DFT results

Experimentally, CuMnO2 (C2/m) has an ordered moment of 3.03 μB (for Mn, roughly, at 4 K, by neutron diffraction, on a powder). Calculations on CuMnO2 in C2/m with r2SCAN+U yield a maximum spin moment within an atomic sphere of 3.39 μ_B.